Simulation summary

compound; symmetry; system; method; average volume per atom [Å³ per atom]; experiment
tetragonal In5P3As2; I-4m2; -; PET-OMAD-S (machine-learned potential); 26.5; -
orthorhombic GeSi2O6; C222; +1% biaxial strain in the (100) plane; PET-OMat-S (machine-learned potential); 15.0; -
trigonal Pt4SSeTe6; P3m1; -; rev-vdW-DF2; 24.3; -
PbGe3Si2N8; Pm; -; PET-MAD-S 1.6 (machine-learned potential); 12.5; -
tetragonal HfZrO4; P-4m2; -0.8% biaxial strain in the (001) plane; LDA; 10.6; -
rhombohedral MgAl; R-3m; -; PBE; 19.7; -
cubic HoNiSb; F-43m; -; MACE-MPA-0 (machine-learned potential); 21.3; volume 20.74 Å³/atom (diffraction)
monoclinic Ti3O5; C2/m; -0.5% biaxial strain in the (100) plane; r²SCAN; 10.8; unstrained Ti3O5 (C2/m): volume 10.93 Å³/atom (diffraction)
monoclinic LaY5Al2O12; Cm; -; PBEsol; 13.2; -
hexagonal TaTe2; P63/mmc; -; r²SCAN+rVV10; 27.1; TaTe2 (C2/m): volume 26.32 Å³/atom (diffraction)
ε-TiH2; I4/mmm; -1.6% biaxial strain in the (001) plane; r²SCAN; 7.1; unstrained TiH2 (I4/mmm): volume 7.25 Å³/atom (diffraction)
cubic SrCaRu2O6; Fm-3m; -; PBE; 12.2; -